HISS predicts that V3S5Se in P3m1 has a max. atomic spin moment m_s of 1.262 Bohr magnetons.
DFT-PBEsol predicts that DyNi2O6 in P-31m has a max. atomic spin moment m_s of 5.038 Bohr magnetons.
PBE0-1/3 predicts that double perovskite Ba2HoSbO6 (biaxial ε_∥ = -3%, (001) plane) (remark: not the ground state) has a max. atomic spin moment m_s of 3.945 Bohr magnetons.
N12-SX predicts that NbMoSeTe3 in P3m1 (biaxial ε_∥ = +3%, (0001) plane) has a max. atomic spin moment m_s of 0.391 Bohr magnetons.
DFT (r2SCAN) predicts that zinc-blende manganese monotelluride has a max. atomic spin moment m_s of 4.642 Bohr magnetons. When MnTe (P63/mmc) is measured, the ordered moment is 4.62 μB (single crystal, for Mn, 2 K, single-crystal neutron diffraction).
PBEsol+SOC predicts that Ni7Cu in Fm-3m (with the lattice vectors of Pd7Cu) has a max. atomic spin moment m_s of 0.755 Bohr magnetons and a maximum absolute local orbital moment of 0.092 Bohr magnetons.
SCAN+rVV10 gives AcCuF6 in C2/m (P = 5 GPa) a max. atomic spin moment m_s of 1.210 Bohr magnetons.
HISS gives MgVO3 in Cmcm (biaxial ε_∥ = +1.6%, (100) plane) a max. atomic spin moment m_s of 0.788 Bohr magnetons, an E_strain of 6.340 meV atom⁻¹ and an average in-plane stress (tensile positive) of 4.535 GPa.
DFT (r2SCAN) predicts that Ba2IrNiO6 in Fm-3m (biaxial ε_∥ = +1%, (001) plane) has a max. atomic spin moment m_s of 1.759 Bohr magnetons and an E_strain of 1.767 meV atom⁻¹.
hybrid DFT (HSE06) gives Ti6WO12 in R-3 a max. atomic spin moment m_s of 0.668 Bohr magnetons.
PBEsol+U gives Ba2MnTeO6 in Fm-3m (remark: not the ground state) a max. atomic spin moment m_s of 4.586 Bohr magnetons. Measurements on it find an ordered moment of 4.34 μB (for Mn, 2.1 K, neutron powder diffraction).
PBEsol+U predicts that AgCuF6 in R-3 (remark: doubtful: a missing or small moment may come from starting with too little spin, or none) has a max. atomic spin moment m_s of 0.003 Bohr magnetons.
hybrid DFT (HSE06) gives SrVF6 in R-3m (biaxial ε_∥ = -1%, (11-20) plane) a max. atomic spin moment m_s of 0.833 Bohr magnetons, an E_strain of -0.341 meV atom⁻¹ and an average in-plane stress (tensile positive) of -0.557 GPa.
PBEsol0 predicts that ZrVI6 in P-31m (remark: not the ground state) has a max. atomic spin moment m_s of 2.716 Bohr magnetons.
r2SCAN+D3(BJ)-ATM gives ZrVBr6 in P-31m (at 3 GPa) a max. atomic spin moment m_s of 2.463 Bohr magnetons.
HISS gives GdAuSTe in R-3m a max. atomic spin moment m_s of 7.039 Bohr magnetons.